Calculated properties

C11H7N (space group P21), biaxially strained by +2.25% in the (001) plane, cell otherwise fixed | r2SCAN+D3(BJ) | hole mass (harmonic mean over directions) 3.032 m_e
Ni6 Pd3 Pt1 (space group Pm), ordering with Pm symmetry, 18% of pairs unlike | PBEsol+DMFT (remark: doubtful: differences from other cells or methods may come from unequal k-meshes, smearings or other settings) | largest lasting moment of a d shell in the paramagnet 0.605 μB | mass enhancement of the quasiparticles 2.497
SrMg2Ag4 (space group I4/mmm), +1% uniaxial strain along [110] | r²SCAN | energy relative to the unstrained cell 0.460 meV/atom | uniaxial stress, positive in tension 0.711 GPa
Cu1 F6 Ga1 Rb1 (space group P312) | GGA-PBEsol | reflectance at 589 nm 4.446 % | refractive index at 589 nm 1.534 | extinction coefficient at 589 nm 0.000 | refractive index at 193 nm 1.652 | extinction coefficient at 193 nm 0.090
Fe5 Mn1 Pt4 (space group P4/mmm) | GGA-PBEsol | volume 13.2 Å³ per atom
Tl2CaMn2Te4 (space group C2/m) | r²SCAN | largest spin moment on one atom 4.264 μB
O29 W10 (space group P2/m), under +3.6% shear between [001] and [010] | GGA-PBEsol | density of states within about 0.4 eV of the Fermi level 0.117 states/eV per atom | shear stress 2.192 GPa
C2H4N2O2 (space group P21/c), at 1.5 GPa | HSE06+D3 | volume 8.2 Å³ per atom; vs experiment: C2H4N2O2 (P21/c) at ambient pressure: volume 9.30 Å³/atom (diffraction)